DFT results

compound & space group & case & lab value & theory & remark & ionization energy [eV] \\
\hline
trigonal PbSn$_2$S$_3$(10$\bar{1}$0) surface & P$\bar{3}$m1, trigonal & 14.5 Å film & - & HSEsol & - & 5.2 \\
trigonal PdRb$_2$C$_2$(11$\bar{2}$0) surface & P$\bar{3}$m1, trigonal & 8.0 Å film & - & revPBE & - & 2.5 \\
monoclinic IrBr$_3$ (iridium(III) bromide) & C2/m, monoclinic & atomically thin sheet, 2 layers & - & DFT (LDA) & - & 5.8 \\
alpha-germanium monosulfide & - & atomically thin sheet, 2 layers & GeS (orthorhombic (GeS-type, Pnma)): ionisation energy = 5.7 eV (photoemission) & DFT (LDA) & - & 5.1 \\
Ca2SbBr & P-6m2 & (11-20) surface, 7.9 Å film & - & HSE06@PBE & - & 4.2 \\
hexagonal RbMnBr$_3$ (rubidium manganese bromide) & P6$_3$/mmc, hexagonal & (10$\bar{1}$0)-oriented surface, 13.2 Å film & - & DFT-PBE & - & 4.7 \\
monoclinic TiGe$_2$O$_6$(001) surface & C2, monoclinic & 11.6 Å film & - & DFT-PBEsol & - & 8.3 \\
AlN (aluminum nitride) & - & (001)-oriented slab, about 8 Å thick, with Ga for the outermost Al & - & DFT-r2SCAN & - & 4.2 \\
rhombohedral InCdScO$_4$(11$\bar{2}$0) surface & R3m, rhombohedral & 6.8 Å film & - & PBE0+D3(BJ)-ATM & - & 6.9 \\
trigonal ZnCdMg$_2$O$_4$(11$\bar{2}$0) surface & P3m1, trigonal & 8.4 Å film & - & DFT-PBE & - & 5.7 \\
Ta2O5 & Pmmn & (010) surface, 6.5 Å film & - & DFT-PBEsol & - & 5.6 \\
ordered AsSbSe$_{0.5}$Te$_{0.5}$S$_2$ & - & two-dimensional (2D) nanosheet & - & PBEsol+D3(BJ) & doubtful & 5.3 \\